r²SCAN gives ScAlN2 (C2/m) (+2% uniaxial strain along [100]) an a-axis length of 10.27 Å, a unit-cell parameter b of 3.030 Å, a lattice constant c of 5.272 Å, a density of 4.111 g/cm3, an average nearest-neighbor distance ⟨dNN⟩ of 2.102 Å and a shortest bond length from Sc to its first coordination sphere of 2.132 Å. GGA-PBEsol predicts that In3AlBi4 (Pm) has a Debye temperature ΘD from the average sound velocity of 152.6 K. PET-OMat-S (machine-learned potential) predicts that BaSrZnN2 (I4mm) has a volume per atom of 21.5 Å^3/atom. GGA-PBEsol gives AuInS2 (P4_2/m) a directional harmonic mean hole mass ⟨1/mh*⟩⁻¹ of 0.919 m_e, a G_VRH of 5.22 GPa, an isotropic Young's modulus in the Voigt–Reuss–Hill (VRH) scheme of 13.17 GPa, an elastic tensor component C11 of 10.29 GPa and an elastic tensor component C12 of 3.08 GPa. PBEsol+D3 predicts that NaGaAs (C2/m) (+3.38% shear strain between [001] and [010]) has a softest optical mode frequency at q = 0 (negative if unstable) of 73.41 1/cm. r2SCAN+rVV10 gives HgMg4S2Te3 (R3m) a directional harmonic mean hole mass ⟨1/mh*⟩⁻¹ of 0.278 m_e. In experiments on MnFeNiGa (F-43m) at ambient pressure, the saturation moment per atom is 0.8625 μB (5 K, SQUID magnetometry). SCAN predicts that MnFeNiGa (F-43m) (at 5 GPa) has a total magnetic moment per atom of 1.02 μ_B/atom. vdW-DF2 predicts that Y4Au3Li (P4/mmm) has a ΔEf of -0.65 eV/atom. TM predicts that MnFe (P4/mmm) (remark: doubtful) has a ΔE_mix vs. Fm-3m Fe and Fm-3m Mn of -29.42 meV per atom. PET-OMat-S (machine-learned potential) predicts that Au4Ag3 (I4/mmm) (remark: without LO-TO splitting) has a highest-frequency Γ mode without LO–TO splitting of 150 1/cm. RPA@r2SCAN predicts that Sc2HfPd (P4/mmm) has a ΔEf of -0.40 eV/atom. r²SCAN gives CdSiN2 (I-42d) a softest optical mode frequency at q = 0 (negative if unstable) of 127.1 1/cm, an isotropic average of the lattice thermal conductivity tensor at 300 K of 24.68 W/m·K, a phonon thermal conductivity κph in the plane normal to c at 300 K of 25.20 W/m·K, a phonon thermal conductivity along the c-axis at 300 K of 23.66 W/m·K and a mean κ_lat of the monoisotopic crystal at T = 300 K of 26.22 W/m·K. GGA-PBEsol predicts that ScSb2Se2S2Br (C2/m) has an electron effective mass m* of 0.56 m_e. In the lab, SrCrF6 (R-3m) shows a volume of 12.52 Å³/atom (diffraction). r²SCAN predicts that SrCrF6 (R-3m) has a volume per atom of 12.5 Å^3/atom. vdW-DF3-opt1 gives SnGe4C7 (P3m1) a density of electronic states g(E) within roughly 0.4 eV on either side of the Fermi level of 0.173 states/eV per atom. HSE gives Sr2Mg2SiGe (P4mm) (-2.25% uniaxial strain along [110], other dimensions held) a softest optical mode frequency at q = 0 (negative if unstable) of 95.41 1/cm.